monoclinic ordered Ba₁.₅Sr₀.₅BeAs₂ [Cm]
functional: r2SCAN
volume: 29.6 Å³/atom

Cs2NaFeCl6 double perovskite [Fm-3m], +0.75% shear strain between [001] and [110]
functional: r2SCAN
remark: without LO-TO splitting
highest zone-center phonon: 287 cm-1
expt.: unstrained Cs2NaFeCl6 (Fm-3m): highest zone-centre phonon = 299.7 cm⁻¹ (single crystal, 110 K, polarised Raman scattering)

rhombohedral ordered Cd₀.₆Zn₀.₄S₀.₈Se₀.₂ [R3m]
functional: PBEsol
hole mass (harmonic mean over directions): 0.329 m_e
shear modulus (Hill average): 20.62 GPa
Young's modulus (Hill average): 55.81 GPa
elastic constant C11: 92.97 GPa
elastic constant C12: 45.82 GPa

tetragonal Co₂Ni₄AlGe₅ [I4/mmm]
functional: r2SCAN
lowest optical phonon at the zone centre (negative if imaginary): 57.96 cm⁻¹

trigonal NaAgZnS₂ [P3m1]
functional: r2SCAN
remark: doubtful: the gap is so narrow that the bands may be inverted
hole mass (harmonic mean over directions): 0.319 m_e

tetragonal Ti₄CN₃ [I4/mmm]
functional: PBEsol
resistivity at 300 K: 15.0 μΩ cm

orthorhombic TaV₂Mo₃ [Cmmm]
functional: PET-MAD-S 1.6 (machine-learned potential)
formation energy: -0.13 eV/atom

Ta3NbW2 [P4/mmm]
functional: HISS
volume: 17.1 Å³/atom